Ta₂NbSbO₁₀ [Cm], neutral O vacancy (site 5 of 8), pure-element reservoirs, 28-atom supercell; r2SCAN (remark: doubtful: it includes the strain energy of another functional's geometry); formation energy 2.37 eV
TlCdZrF7 [Cmcm], Au substituting for Cd, 1 in 4; HSE06; a-axis length 6.818 Å; lattice parameter b 11.46 Å; c lattice constant 8.473 Å; average of the 7 shortest interatomic distances from the doping site 2.386 Å; change in average atomic volume 0.404 %
LiSr3TaO6 [R-3c], neutral Ta-on-Li antisite, 44-atom cell; PBEsol; calculated largest E_g near the Fermi energy 2.635 eV; calculated highest occupied to lowest unoccupied eigenvalue gap 0.276 eV
Fe₂Si₈As₃P₅ [P1]; HSE06; mass density 4.008 g/cm³; average nearest-neighbor distance ⟨d_NN⟩ 2.263 Å; a-axis length 6.124 Å; lattice parameter b 6.292 Å; c lattice constant 8.606 Å; mean interatomic distance between phosphorus and its 4 nearest neighbouring atoms 2.299 Å
Nb2Mo2CN3 [P2/m]; SG4; N(E) within ~0.4 eV of E_F 0.288 states/eV per atom
SrNbNO2 [I4cm]; HSE06; C44 95.05 GPa; polycrystalline Poisson's ratio ν (Hill average) 0.199; longitudinal wave speed c_L in a polycrystal 6.337 km s⁻¹; transverse wave speed c_T in a polycrystalline solid 3.884 km s⁻¹; Debye temperature (elastic) 538.2 K
ZrTi₃V₂C₆ [C2/m]; HSE06; N(E) within ~0.4 eV of E_F 0.273 states/eV per atom
Ni₂GaO₄ [I4₁/amd], substitutional Pt impurity at the Ni site, sublattice concentration 1/8; r2SCAN; a-axis length 5.842 Å; c lattice constant 8.286 Å; average of the 6 shortest interatomic distances from the doping site 2.010 Å; change in average atomic volume 2.909 %
AgAlO2 [P63/mmc], Mo substituting for Ag, 1 in 8; TPSSh; calculated largest E_g near the Fermi energy 0.407 eV; calculated highest occupied to lowest unoccupied eigenvalue gap 0.407 eV; total spin magnetic moment of the cell 5 μB; maximum spin magnetic moment on a single atom 3.337 μB [measured: undoped AgAlO2 (Pna21): band gap 2.83 eV]
Cu2HgIn2S5 [Cm], (010) surface, 5.9 Å film; HISS (remark: doubtful: it includes the strain energy of another functional's geometry); surface energy 0.59 J/m^2
IrPt3 [Pm-3m], Ni substituting for Ir, 1 in 8; r2SCAN; substitution energy E_sub -0.44 eV
Ag₅Te₂Se [C2/c], (010) face, film thickness 13.4 Å; HSE06 (remark: doubtful: it includes the strain energy of another functional's geometry); surface energy 0.20 J/m^2
SnGe₂Se₂Te [Cmc2₁]; PET-OMat-S (machine-learned potential); E_form -0.22 eV per atom
In3Te4 [R-3m], Br substituting for Te (3-fold site), 1 in 16; r2SCAN+rVV10 (remark: doubtful); N(E) within ~0.4 eV of E_F 0.232 states/eV per atom
Mg₃Hf₂TiN₆, film with its surfaces parallel to the (100) planes, approximately 13 Å thick, indexed in the ordered unit cell, with Ca on the outermost Mg sites; HISS; calculated direct gap E_g,dir 2.338 eV
Hf₂Ti₄In₂C [I4/mmm], (101) face, film thickness 4.9 Å; r2SCAN; average nearest-neighbor distance ⟨d_NN⟩ 2.327 Å; height difference between the highest and lowest nuclei in the film 3.480 Å; shortest interatomic distance 2.149 Å
Sc4InGa2N7 [I4mm], O substituting for N (site 5 of 7), 7.14% O; HSE06; calculated largest E_g near the Fermi energy 1.060 eV; calculated highest occupied to lowest unoccupied eigenvalue gap 0.000 eV
ZrCo2Ni4 [I4/mmm], (101) surface, 11.0 Å film; PBEsol; calculated E_g 0.00 eV
Hf₂AgZn₂ [P4/mbm], (100) face, film thickness 10.0 Å; r2SCAN+rVV10; surface energy 2.30 J/m^2
AlInSe₅ [Cc]; rev-vdW-DF2; E_form -0.46 eV per atom
Mo₆PtGa [Pm3̄], neutral Ga-on-Mo antisite defect, pure-element reservoirs, 32-atom supercell; r2SCAN-L (remark: doubtful: it includes the strain energy of another functional's geometry); formation energy 0.73 eV
Zr5Te4 [I4/m], Y substituting for Zr (12-fold site), 1 in 15; r2SCAN+rVV10; substitution energy E_sub 0.50 eV
CoPSe [Pbca]; PET-OMat-S (machine-learned potential); atomic volume 14.9 Å^3/atom
Sr₃Cu₂O₇ [I4/mmm], substitutional Ba impurity at the Sr site (9-fold site), sublattice concentration 1/12; PET-OMAD-S (machine-learned potential); substitution energy E_sub 0.50 eV